Simulation summary

[PBEsol] MgO4S [I-4] (remark: without LO-TO splitting): ω_max(Γ) = 1111 cm^-1; vs lab value: MgO4S (Pnma): highest zone-centre phonon 1256 cm⁻¹ (powder, Raman spectroscopy)
[r²SCAN+D3(BJ)] Br2HLu [P63/mmc] (remark: without LO-TO splitting): ω_max(Γ) = 1171 cm^-1
[Stillinger-Weber (force field)] S3TeZn4 [R3m], -4.5% [0001] uniaxial strain, lateral dimensions fixed (remark: without LO-TO splitting): ω_max(Γ) = 515 cm^-1
[HSE06] Be2LiNaSb2 [P-3m1] (remark: without LO-TO splitting): ω_max(Γ) = 502 cm^-1
[PET-OMat-S (machine-learned potential)] Al5Ru3 [P4mm] (remark: without LO-TO splitting): ω_max(Γ) = 383 cm^-1
[HSE06] HgPb2SeTe2 [P1] (remark: without LO-TO splitting): ω_max(Γ) = 142 cm^-1
[BEEF-vdW] Pb2SSe3Sn2 [Pmm2], ε_[010] = +0.75%, uniaxial (remark: without LO-TO splitting): ω_max(Γ) = 186 cm^-1
[PBEsol] Ag2FrRbTe2 [P-3m1], under 3 GPa pressure (remark: without LO-TO splitting): ω_max(Γ) = 161 cm^-1
[PET-OMAD-S (machine-learned potential)] Ag2CuAl [Pmmm] (remark: without LO-TO splitting): ω_max(Γ) = 246 cm^-1
[r²SCAN] K2MgS4Zr [P2/m] (remark: without LO-TO splitting): ω_max(Γ) = 326 cm^-1
[PET-OMAD-S (machine-learned potential)] As2B3GaSb2 [Cm], ε_[010] = +2%, uniaxial (remark: without LO-TO splitting): ω_max(Γ) = 626 cm^-1
[PBEsol] MgGaAlSeS2Te [P1] (remark: without LO-TO splitting): ω_max(Γ) = 428 cm^-1